Simulation summary

| formula | symmetry | case | measured | method | remark | result |
|---|---|---|---|---|---|---|
| IrPb2 | Fm-3m | - | - | LAK | - | mean atomic volume 26 Å³ per atom |
| In₂Se (indium(I) selenide) | Fmm2 | at the lattice parameters of In₂Te | - | HSE06 | - | density of electronic states g(E) within roughly 0.2 eV on either side of the Fermi level 0.112 states/eV per atom |
| SnPt₂S₂Se₄ | P3m1 | - | - | r²SCAN+rVV10 | doubtful: it includes the strain energy of another functional's geometry | formation energy per atom -0.5 eV/atom |
| scheelite-type calcium molybdate | - | +2.25% [110]/[001] shear strain | - | r²SCAN | - | harmonic mean of the directional hole effective masses 2.159 m₀; energy relative to the unstrained structure 0.778 meV per atom; shear component of the stress tensor 0.845 GPa |
| Mg₂TeSe₅ | C2/c | - | - | MACE-MPA-0 (machine-learned potential) | - | G_VRH 11.20 GPa; VRH-averaged elastic modulus E 30.07 GPa; VRH Poisson's ratio 0.342; longitudinal sound speed in the polycrystalline material 3.224 km/s; polycrystalline transverse sound velocity 1.581 km/s; Debye temperature from elastic constants 177.4 K |
| C₆H₆AlIO₂ | P-1 | - | - | r²SCAN+D3(BJ) | doubtful: the cell isn't fully relaxed | harmonic mean of the directional hole effective masses 2.598 m₀ |
| ScInGaCrO₆ | R3 | - | - | r²SCAN+rVV10 | - | mean atomic volume 11 Å³ per atom |
| Fe₂MnNiGe₈ | Immm | - | - | HSE06 | - | density of electronic states g(E) within roughly 0.4 eV on either side of the Fermi level 0.135 states/eV per atom; spin polarization around the Fermi energy 41.51 %; highest spin moment of any atom 2.447 μ_B |
| Mg₃BN₃ (magnesium boron nitride) | P4/mmm | under biaxial strain of +0.75% in the (100) plane | unstrained Mg3BN3 (P63/mmc): volume = 12.46 Å³/atom (diffraction) | PBEsol | - | mean atomic volume 11 Å³ per atom |
| K₃Na₂AuO₂Te | P-4m2 | - | - | LDA | - | electron effective mass m* 1.08 m₀ |
| NbMoSeTe₃ | P-6m2 | - | - | LDA | doubtful: it includes the strain energy of another functional's geometry | formation energy per atom -0.5 eV/atom |
| Na₂GeSSe₂ | Cmc2₁ | at the lattice parameters of Ag₂GeSSe₂ | - | HSE06 | - | lowest photon energy hν with α ≥ 10 μm⁻¹ 3.339 eV; R at 589 nm 14.69 %; index of refraction n for 589 nm light 2.243; extinction coefficient at 589 nm 0.000; index of refraction n for 193 nm light 2.593; extinction coefficient at 193 nm 0.978 |
| ZrIr3Ga2 | P4/mmm | at 5 GPa | - | r²SCAN | - | density of electronic states g(E) within roughly 0.2 eV on either side of the Fermi level 0.295 states/eV per atom; G_VRH 100.2 GPa; VRH-averaged elastic modulus E 266.2 GPa; C13 199.6 GPa; C33 406.1 GPa; C44 100.3 GPa |
| Eu₃Fe₄Ge₄ | Immm | - | - | PBE+U | - | magnetic moment per atom 1.0 μB per atom |
| EuSnSeTe | I-4m2 | - | - | PBEsol | - | magnetic moment per atom 1.7 μB per atom |
| Y₂CrAlO₆ | P4/mmm | - | - | CHGNet 0.3.0 (machine-learned potential) | not the ground state | compression modulus 211 GPa |